Simulation summary

r²SCAN predicts that Zr$_4$ZnSnC$_2$ in P$\bar{6}$m2 has an average volume per atom of 17.6 Å3/atom. Tersoff (force field) gives 27H-silicon carbide (+1% (0001) biaxial strain) an average volume per atom of 10.0 Å3/atom. When unstrained SiC (R3m) is measured, the volume is 10.33 Å³/atom (diffraction). HSE06 predicts that SrB2PtO6 in R-3 (-3.6% biaxial strain in the (0001) plane, other dimensions held) has a theoretical energy band gap of 4.36 eV. r²SCAN predicts that Nb$_4$W$_2$CoNi in R$\bar{3}$m (+1% (0001) biaxial strain) has an average volume per atom of 16.0 Å3/atom. HSE06 predicts that PbSnZnSe$_3$ in P2$_1$/m has a theoretical minimum direct band gap of 1.472 eV. LDA gives AuTlI$_4$ in C2/m an average volume per atom of 36.0 Å3/atom. BEEF-vdW predicts that Sc4Sb2SiP in P-3m1 has an E$_f$ of -0.92 eV atom⁻¹. HSEsol predicts that TiIr in P4/mmm has a theoretical energy band gap of 0.00 eV. Measurements on TiIr (phase not stated) find a band gap of 0 eV (a metal, no gap). HSE06 gives lead metasilicate in Pmmn (remark: doubtful: it includes the strain energy of another functional's geometry) an E$_f$ of -1.83 eV atom⁻¹. Experiment gives PbSiO3 (phase not stated) a formation enthalpy of -1145.7 kJ/mol (298 K). HSE06 gives Mg2HfGeO6 in R3 (+3.6% uniaxial strain along [0001]) a theoretical energy band gap of 5.73 eV. MACE-MPA-0 (machine-learned potential) gives DyCuOSe in P4/nmm (-2.25% biaxial strain in the (100) plane) a strain energy E$_s$ of 7.743 meV per atom and a mean in-plane normal stress in the tension-positive convention of -3.401 GPa. r²SCAN predicts that Cd4SeSPo2 in Ama2 has an E$_f$ of -0.54 eV atom⁻¹. SevenNet-l3i5 (machine-learned potential) predicts that Co$_4$Pd$_3$Ni in Immm has a bulk elastic modulus of 189 GPa. PET-OMat-S (machine-learned potential) gives manganese hexafluorotitanate in Fm$\bar{3}$m (-1.5% (111) biaxial strain) a strain energy E$_s$ of 1.319 meV per atom and a mean in-plane normal stress in the tension-positive convention of -1.003 GPa. MS2 gives γ-Ti3O5 in C2/c (remark: doubtful: the average over energy may be far from the value at the Fermi level itself, and can even change the other way) an electronic density of states near the Fermi level (within about 0.4 eV) of 0.638 states/eV per atom. LAK predicts that Ti$_3$S$_5$Te in P31m (remark: doubtful: it includes the strain energy of another functional's geometry) has an E$_f$ of -1.36 eV atom⁻¹. HSE06 gives AuCu3-type UIn$_3$ (remark: not the ground state) a total magnetic moment per atom of 0.73 μB per atom. r²SCAN+D3(BJ) predicts that Zn$_2$In$_2$S$_2$Se$_3$ in P$\bar{3}$m1 has an elastic stiffness constant C$_{13}$ of 16.55 GPa, an elastic stiffness constant C$_{33}$ of 59.12 GPa, an elastic stiffness constant C$_{44}$ of 11.65 GPa and a Poisson's ratio ν$_H$ in the Hill approximation of 0.306. BEEF-vdW predicts that Pd$_3$Se$_4$ in Fd$\bar{3}$m has an average volume per atom of 22.1 Å3/atom. PBEsol gives In$_5$AlP$_5$Sb in Pmm2 an E$_f$ of -0.20 eV atom⁻¹. PBEsol gives chalcopyrite silver indium sulfide in I$\bar{4}$2d (uniaxially strained by -0.5% along [110]) a strain energy E$_s$ of 0.103 meV per atom and an axial stress under uniaxial loading (tensile positive) of -0.241 GPa. HISS predicts that MgAg2Zn in P4/mmm has a theoretical energy band gap of 0.00 eV. r²SCAN predicts that Sn$_6$SiGe$_3$ in Imm2 (pressurized to 2 GPa) has a lattice parameter a of 4.302 angstrom, a lattice constant b of 4.333 angstrom, a c of 30.79 angstrom, a ρ$_{calc}$ of 5.545 g/cm³, a mean nearest-neighbour distance of 2.604 angstrom and a distance from silicon to the closest atom in its first coordination shell of 2.492 angstrom. MACE-MPA-0 (machine-learned potential) predicts that B20 PtAl in P2$_1$3 (uniaxially strained by +1% along [110]) has an average volume per atom of 14.7 Å3/atom.